Simulation summary

We ran r²SCAN+D3(BJ) on orthorhombic C12H4N4S3 [Pna21, No. 33] (P = 1.5 GPa) (remark: doubtful: two programs disagree under rVV10) and found that its cell parameter along the c axis is 8.192 Å. Experimentally, C12H4N4S3 (Pna21) has a = 7.227, b = 18.902, c = 8.36 Å (173 K, diffraction, on the paper's own axes).
When cubic Zr2MnS4 [Fd-3m, No. 227] (ferromagnetic (001) planes stacked antiferromagnetically) is calculated with LDA (remark: doubtful: it includes the strain energy of another functional's geometry), the energy relative to the FM-initialized state is 16.89 meV per Mn atom.